Crystal  Symmetry  System  lab value  Theory  Remark  Result
HgCu2Cl2Br2  C2  -  -  DFT (PBEsol)  -  formation energy -0.49 eV per atom
FrRbLuInI6  F-43m  -  -  r2SCAN+D4  -  volume 48.5 Å³ per atom
L12-ordered PtFe3  -  under biaxial strain of -1.2% in the (110) plane  unstrained PtFe3 (Pm-3m): volume = 14.49 Å³/atom (diffraction)  MEAM (force field)  -  volume 12.5 Å³ per atom
BiLuO4  P2/c  -  -  DFT (PBEsol)  -  bulk modulus 143 GPa
MgTiCu2  Fm-3m  -  -  DFT-LDA  -  formation energy -0.10 eV per atom
AuHf  P4/mmm  -  -  SCAN  -  resistivity times mean free path, ρλ (in the basal plane) 5.908 10⁻¹⁶ Ω m²; resistivity times mean free path, ρλ (along c) 8.715 10⁻¹⁶ Ω m²
WTaSe3S  Pm  -  -  r2SCAN+D3(BJ)  -  density of states within about 0.2 eV of the Fermi level 0.461 states/eV per atom
ZnAg2SiO4  Pc  uniaxial strain ε = +1% along [001]  -  DFT (PBEsol)  -  lowest optical phonon at the zone centre (negative if imaginary) 41.08 cm⁻¹
VLi2NaS2Se2  Cmm2  -  -  r2SCAN meta-GGA  -  mean electronic relative permittivity 2.959; long-wavelength refractive index (mean over directions) 1.720
InCoSc2  P4/mmm  under biaxial strain of -1% in the (100) plane  -  HSE06 hybrid DFT  -  lowest optical phonon at the zone centre (negative if imaginary) 124.9 cm⁻¹
AcAg2BS4  I222  -3.6% uniaxial strain along [100], other dimensions held  -  HSE06 hybrid DFT  -  lowest optical phonon at the zone centre (negative if imaginary) 31.34 cm⁻¹
CdB  R-3m  constrained to the MgB lattice  -  r2SCAN meta-GGA  -  mean distance to the nearest neighbour 2.198 Å; mean distance from the Cd site to its 6 nearest neighbours 2.596 Å
LiN3  R-3m  -  -  SCAN+rVV10  -  mean electron effective mass 1.51 electron masses
Y2RuP  Amm2  -  -  DFT-LDA  -  density of states within about 0.2 eV of the Fermi level 0.537 states/eV per atom; mean Fermi velocity 3.360 10⁵ m/s
Rh2RuCuHf8  I4/mmm  -  -  HSE06 hybrid DFT  -  density of states within about 0.4 eV of the Fermi level 0.529 states/eV per atom
CoMo  P4/mmm  under biaxial strain of -2% in the (001) plane  -  HSE06 hybrid DFT  without LO-TO splitting  highest zone-center phonon frequency 259 cm⁻¹
AlK3P2  Ibam  under biaxial strain of +0.8% in the (001) plane  -  HSE06 hybrid DFT  -  theoretical smallest direct gap 1.533 eV
Al2ScCNO  R-3m  -  -  mBEEF  -  mean electron effective mass 0.93 electron masses
VIr  Pm-3m  -  -  PET-OMat-S (machine-learned potential)  without LO-TO splitting  highest zone-center phonon frequency 115 cm⁻¹
GaW  Cmcm  -  -  DFT-LDA  -  volume 14.7 Å³ per atom
In5N2PAs2  Imm2  -  -  N12  -  density of states within about 0.4 eV of the Fermi level 0.047 states/eV per atom
zinc-blende AlAs  F-43m  -1.5% biaxial strain in the (001) plane  unstrained AlAs (F-43m): density = 3.7 g/cm³  r2SCAN meta-GGA  -  density 3.761 g/cm³; mean distance to the nearest neighbour 2.445 Å; shortest distance from As to its first shell of neighbours 2.445 Å; longest distance from As to its first shell of neighbours 2.445 Å; strain normal to the (001) plane 1.407 %
Rh5Ge3  Cmmm  constrained to the Rh5Sn3 lattice  -  r2SCAN meta-GGA  -  density of states within about 0.2 eV of the Fermi level 0.480 states/eV per atom
PtRhHf  Imm2  -  -  DFT (PBEsol)  -  Poisson's ratio (Hill average) 0.362; longitudinal speed of sound in a polycrystal 4.265 km/s; transverse speed of sound in a polycrystal 1.985 km/s; elastic Debye temperature 263.2 K